r²SCAN predicts that PbBaSi3O9 [P-6c2] has a volume of 14.5 Å³/atom. r²SCAN predicts that TaNiPdPt [I-4m2] has a volume of 14.3 Å³/atom. r²SCAN gives the magnesium platinum silicide Mg8Pt2Si [Immm] a volume of 18.4 Å³/atom. r²SCAN gives intermetallic PdAu3Zn8 [P1] a volume of 16.0 Å³/atom. r²SCAN predicts that intermetallic Mg2Ag9In [P4/mmm] has a volume of 17.8 Å³/atom. r²SCAN gives intermetallic Ni2Pt7 [P-31m] a volume of 14.6 Å³/atom. r²SCAN predicts that intermetallic BaSrIr2 [Amm2] has a volume of 29.5 Å³/atom. r²SCAN predicts that CaCd3O4 [Cmmm] has a volume of 13.2 Å³/atom. r²SCAN predicts that the francium gold sulfide Fr8Au5S [I-4] has a volume of 46.0 Å³/atom. r²SCAN gives intermetallic SrRhCu [Imma] a volume of 18.5 Å³/atom. r2SCAN+U gives the thallium magnesium neptunium chloride TlMgNpCl6 [P-31c] a volume of 31.5 Å³/atom. r²SCAN predicts that intermetallic IrAu2Sn4 [C2/m] has a volume of 22.7 Å³/atom. r2SCAN+rVV10 predicts that Tl3DyAc2Te6 [C2/m] has a volume of 37.8 Å³/atom. r²SCAN gives V5P3N [P63/mcm] a volume of 11.4 Å³/atom. r²SCAN predicts that the barium rhodium silicide BaRhSi2 [Cmcm] has a volume of 21.7 Å³/atom. r2SCAN+rVV10 predicts that C2H6ClCuSe [P21/c] has a volume of 11.6 Å³/atom. r2SCAN+rVV10 gives Rb3Tb3NpS8 [R-3m] a volume of 28.9 Å³/atom. Experiment gives Sr2CuF6 (Cmce) a volume of 14.88 Å³/atom (diffraction). r2SCAN+U predicts that the strontium copper fluoride Sr2CuF6 [Pba2] has a volume of 15.0 Å³/atom. r²SCAN gives intermetallic Ti5Au2Al [I4/mmm] a volume of 16.8 Å³/atom. r²SCAN predicts that intermetallic NiCu6Zn [P4/mmm] has a volume of 11.5 Å³/atom. r²SCAN predicts that intermetallic Sc4IrCu3 [P4/mmm] has a volume of 16.9 Å³/atom. r²SCAN predicts that Hf2CrAl3 [P63/mmc] has a volume of 17.2 Å³/atom. r²SCAN predicts that the yttrium platinum silicide Y3Pt5Si [Imma] has a volume of 18.9 Å³/atom. r²SCAN gives intermetallic TiMo2Sn [Ama2] a volume of 16.7 Å³/atom. r²SCAN gives intermetallic La3Pd5Al6 [Pmmn] a volume of 19.6 Å³/atom. r²SCAN predicts that the yttrium rhodium iridium boride Y2Rh2Ir3B4 [Fmmm] has a volume of 13.6 Å³/atom. r²SCAN predicts that intermetallic Hf2MoCo [P4/mmm] has a volume of 16.9 Å³/atom. r2SCAN+rVV10 gives the lanthanum selenide LaSe3 [Cmcm] a volume of 25.4 Å³/atom. r²SCAN gives the vanadium indium tin carbide V4InSnC2 [P-6m2] a volume of 13.3 Å³/atom. r²SCAN predicts that AgGa2Al3 [C2/m] has a volume of 16.5 Å³/atom. Experiment gives C8H12O2 (P21) a volume of 8.87 Å³/atom (298 K, diffraction). r2SCAN+rVV10 predicts that C8H12O2 [P21] has a volume of 8.0 Å³/atom. r2SCAN+U predicts that Cu3Ir4O12 [Im-3] has a volume of 10.7 Å³/atom.